Computed values

delta′-niobium mononitride (P6₃/mmc) by DFT (PBE) -> lowest optical phonon at the zone centre (negative if imaginary) 168.6 cm⁻¹
MoNbCo₆ (P6̄m2) by PET-OMat-S (machine-learned potential) -> bulk modulus 223 GPa
Pt₃CuAl₄ (R3) by vdW-DF2 -> density of states within about 0.2 eV of the Fermi level 0.247 states/eV per atom
ideal β-cristobalite silicon dioxide, +2.4% [111] uniaxial strain, lateral dimensions fixed by non-SCC DFTB (tight binding) (remark: without LO-TO splitting) -> highest zone-center phonon 1238 cm⁻¹; vs experiment: unstrained SiO2 (P42/mnm): highest zone-centre phonon 966.2 cm⁻¹ (Raman)